| crystal | symmetry | system | experiment | method | remark | result |
|---|---|---|---|---|---|---|
| Ni6Ga8Al(0001) slab | R-3, #148 | 9.7 Å slab | - | DFT (PBEsol) | doubtful | density of states N(E) averaged over approximately E_F ± 0.2 eV 0.390 states/eV per atom |
| TaPO5 | P4/nmm | - | TaPO5 (P21/c): volume 14.08 Å³/atom (diffraction) | DFT (r2SCAN) | - | average volume per atom 11.9 Å³ per atom |
| BiTeS | C2/m | (001) surface, 22.5 Å film | - | vdW-DF3-opt2 | - | E_vac − E_VBM 4.62 eV |
| Ti3Se5Te | P31m, #157 | - | - | BEEF-vdW | - | average volume per atom 24.8 Å³ per atom |
| Hf2Ru6C(111) slab | Fm-3m, #225 | 18.3 Å slab | - | hybrid DFT (HSE06) | - | WF 4.53 eV |
| Ca2CuGa3Al4 | C222 | Hg substituting for Ga (5-fold site), 1 in 9 | - | DFT (r2SCAN) | - | substitution energy E_sub 0.15 eV |
| Pt2Si | P-62m | Ge substituting for Si (site 1 of 2), 16.7% Ge | - | DFT (r2SCAN) | doubtful: the cells may differ in a second way, such as a distortion that only some of them made, so their differences needn't come from the stated change | density of states N(E) averaged over approximately E_F ± 0.4 eV 0.197 states/eV per atom |
| KNO2(010) slab | P21/c, #14 | 9.5 Å slab | - | hybrid DFT (HSE06) | - | computed smallest direct gap 4.327 eV |
| MgFeAlO4 | Imma, #74 | neutral magnesium vacancy, simulation box of 28 atoms | - | LC-ωPBE | - | computed HOMO-LUMO gap 6.444 eV; net spin magnetic moment per cell 0.000 μ_B; largest on-site spin moment 4.161 μ_B |
| Mo3Ni | Pm-3n, #223 | - | - | PET-OMat-S (machine-learned potential) | - | Hill shear modulus 84.99 GPa; polycrystalline Young's modulus (Hill) 227.8 GPa; C11 395.5 GPa; C12 159.4 GPa; C44 68.05 GPa; max. Γ phonon freq. (computed cell) 286.2 cm^-1 |
| NbCoAl(100) slab | Pnma, #62 | 12.1 Å slab | - | DFT (PBEsol) | - | density of states N(E) averaged over approximately E_F ± 0.2 eV 0.903 states/eV per atom |
| CuSn2SeS3 | R-3m, #166 | neutral sulfur vacancy, 28-atom supercell, elemental reference states | - | DFT (PBEsol) | - | formation energy 1.39 eV |
| Ca4FeMn2C5 | C2/m, #12 | - | - | PET-OMat-S (machine-learned potential) | - | ΔE_f 0.00 eV per atom |
| Ti2VSi2Ge | Cmmm | (100) surface, 10.6 Å film | - | PBEsol+DMFT | - | largest local d moment surviving at long times in the paramagnet 0.268 μ_B; largest instantaneous d-shell moment m_inst 1.869 μ_B; mass enhancement m*/m 1.215 |
| La3Ni2N3SbP | Cmcm, #63 | - | - | vdW-DF2 | - | density of states N(E) averaged over approximately E_F ± 0.4 eV 0.333 states/eV per atom |
| TiSn3SAsSe6 | Cm, #8 | large pair separation | - | HISS | - | density of states N(E) averaged over approximately E_F ± 0.4 eV 0.178 states/eV per atom |
| Ti2VPd9 | P4/mmm, #123 | neutral palladium vacancy (site 4 of 4), 48-atom supercell, elemental reference states | - | DFT (r2SCAN) | doubtful: the run may have ended in a false, metastable or unconverged electronic or spin state | formation energy 2.09 eV |
| Sb6S3Se2Te4 | Cm, #8 | two-dimensional (2D) nanosheet, 1 monolayer | - | PBEsol+D3(BJ) | doubtful | E_vac − E_VBM 4.91 eV |
| Y2CuO4(110) slab | Cmce, #64 | 4.9 Å slab | - | HISS | - | density of states N(E) averaged over approximately E_F ± 0.2 eV 0.173 states/eV per atom |
| Hf2Nb2CN3 | P4/mmm, #123 | neutral antisite niobium on the hafnium sublattice (next to 2 C and 4 N), simulation box of 32 atoms | - | optB88-vdW | - | density of states N(E) averaged over approximately E_F ± 0.4 eV 0.399 states/eV per atom |
| Hf3Ta2C5 | C2/m, #12 | neutral carbon vacancy (site 2 of 3), 30-atom supercell, elemental reference states | - | DFT (PBEsol) | - | formation energy 0.77 eV |
| Pb5Sn3S4Se4 | Pmm2, #25 | - | - | MACE-MPA-0 (machine-learned potential) | - | ΔE_f -0.50 eV per atom |
| PtS2 | Fd-3m | (001) surface, 5.0 Å film | - | hybrid DFT (HSE06) | doubtful: it includes the strain energy of another functional's geometry | specific surface energy 0.89 J/m^2 |
| Ba2Au3Sn4Ge | P-4m2 | neutral Sn-on-Au antisite (5-fold site), 30-atom cell, from the pure elements | - | r2SCAN+SOC | doubtful: it includes the strain energy of another functional's geometry | formation energy 0.89 eV |